Computed values

| Compound | Symmetry | System | experimental value | Functional | Remark | Result |
|---|---|---|---|---|---|---|
| ScInAlGaO6 | R3 | - | - | GGA-PBEsol | - | electron effective mass 0.34 electron masses |
| intermetallic Re2Al | I4/mmm | - | - | AM05 | - | formation energy -0.25 eV per atom |
| VSeTe | - | freestanding sheet, uniaxial strain of +3% parallel to the shortest primitive vector | - | r²SCAN+rVV10 | - | electron affinity 5.16 eV |
| ScInAl2O6 | P-3m1 | - | - | GGA-PBEsol | - | static dielectric constant 13.3 |
| intermetallic Ag3Li3Ga2 | P-6m2 | - | - | GGA-PBE | - | volume 16.4 Å³ per atom |
| ordered Si1.5Ge0.5C | P3m1 | - | - | r²SCAN+rVV10 | - | density of states within about 0.4 eV of the Fermi level 0.222 states/eV per atom |
| Ta2S5 (tantalum sulfide) | Pmmn | - | - | GGA-PBE | doubtful: it relaxed to a cell whose proportions differ from the given one's by over 8% | hole mass (harmonic mean over directions) 1.013 m_e; shear modulus (Hill average) 7.00 GPa; Young's modulus (Hill average) 17.89 GPa; Poisson's ratio (Hill average) 0.278; longitudinal speed of sound in a polycrystal 2.351 km/s; transverse speed of sound in a polycrystal 1.304 km/s |
| ThFe2 | Fd-3m | at 12 GPa | - | r²SCAN+rVV10 | - | magnetic moment 1.15 μB per atom |
| ordered Sn0.25Ge0.75S0.25Se0.75 | Pm | uniaxial strain ∥ [010]: +2.4% | - | rev-vdW-DF2 | - | lattice constant a 4.332 Å; lattice constant b 3.998 Å; lattice constant c 11.06 Å; density 5.246 g/cm³; mean distance to the nearest neighbour 2.568 Å; shortest distance from Ge to its first shell of neighbours 2.402 Å |
| Si5C3Ge2 | Imm2 | P = 3 GPa | - | LDA | - | volume 13.9 Å³ per atom |
| MgZn5O6 (magnesium zinc oxide) | P31m | (0001) in-plane biaxial strain of -1.5% | - | GGA-PBE | - | electron effective mass 0.19 electron masses |
| wurtzite indium mononitride | - | - | volume 15.39 Å³/atom (diffraction) | GGA-PBEsol | - | volume 15.4 Å³ per atom |
| Sn2Ge5Pb | P3m1 | - | - | r²SCAN | - | volume 27.9 Å³ per atom |
| Sr2OCl2 | Cmmm | - | - | GGA-PBEsol | - | calculated smallest direct gap 3.794 eV |
| NbVSi2 (niobium vanadium silicide) | Cmmm | - | - | GGA-PBE | - | density of states at the Fermi level 0.656 states/eV per atom; mean Fermi velocity 4.911 10⁵ m/s |
| Ti3W3C2N4 | P3m1 | - | - | MACE-MPA-0 (machine-learned potential) | - | volume 10.0 Å³ per atom |
| ordered Cd0.25Zn0.75O | Amm2 | - | - | GGA-PBEsol | - | lattice constant a 3.305 Å; lattice constant b 7.863 Å; lattice constant c 8.285 Å; density 5.747 g/cm³; mean distance to the nearest neighbour 1.983 Å |
| 3R-moly disulfide | R3m | strained +2.25% in shear between [0001] and [11-20] | unstrained MoS2 (2H, P63/mmc): hole mass 0.8 m_e (in the basal plane, 20 K, ARPES) | vdW-DF-cx | doubtful: the differences between the cells may be largely numerical noise or rounding | hole mass (harmonic mean over directions) 0.689 m_e |
| NbWTi2O8 (niobium tungsten titanium oxide) | P2/m | +2% biaxial strain parallel to (010), zero out-of-plane strain | - | GGA-PBEsol | - | density of states within about 0.4 eV of the Fermi level 0.496 states/eV per atom; energy relative to the unstrained cell 13.34 meV/atom; mean in-plane stress, positive in tension 10.01 GPa |
| Ti6AlSiC4 | P-6m2 | - | - | revPBE | - | density of states within about 0.4 eV of the Fermi level 0.314 states/eV per atom |
| NaP2BiSe6 | P2_1 | - | - | PET-OMat-S (machine-learned potential) | - | formation energy -0.35 eV per atom |
| NaCl-type stannous sulfide | - | - | volume 24.39 Å³/atom (diffraction) | AM05 | - | volume 23.7 Å³ per atom |
| Tl3SbS3 | R3m | - | electron mass 0.12 m_e (10 K, from exciton line shapes in wavelength-modulated reflection) | GGA-PBE | - | electron effective mass 0.37 electron masses |
| intermetallic W2MoCo | Fm-3m | uniaxial strain ∥ [111]: -0.8% | - | SevenNet-0 (machine-learned potential) | - | energy relative to the unstrained cell 0.320 meV/atom; uniaxial stress, positive in tension -0.875 GPa |
| GeSc2Se2Te2 | Imm2 | (001) in-plane biaxial strain of -2% | - | r²SCANh | doubtful: the step to a band edge, which was taken from another method's bands, may not hold here | calculated smallest direct gap 0.868 eV |
| ordered Ga0.5Al0.5As0.5Sb0.5 | P3m1 | - | - | HSE06@PBE | - | calculated smallest direct gap 0.741 eV |
| iron monoarsenide | P6_3/mmc | P63/mmc starting geometry | - | WC | - | magnetic moment 0.48 μB per atom |
| Ge2BiSbSe5 | R3m | - | - | HSE | doubtful: the step to a band edge, which was taken from another method's bands, may not hold here | calculated smallest direct gap 0.248 eV |
| intermetallic NbOs2 | Fd-3m | - | - | GGA-PBE | - | volume 16.2 Å³ per atom |
| RuNi2Si6 (ruthenium nickel silicide) | P-3m1 | +2.4% biaxial strain parallel to (0001), zero out-of-plane strain | - | LDA | - | density of states within about 0.2 eV of the Fermi level 0.285 states/eV per atom |
| CsMoF3 (cesium molybdenum fluoride) | Pm-3m | keeping the CsMnF3 lattice | - | GGA-PBEsol | - | largest spin moment on one atom 1.297 μB |
| baddeleyite-type hafnium(IV) oxide | - | under uniaxial strain of -3% in the [001] direction, other dimensions fixed | unstrained HfO2 (monoclinic, P21/c): band gap 5.8 eV | GGA-PBEsol | - | calculated band gap 4.18 eV |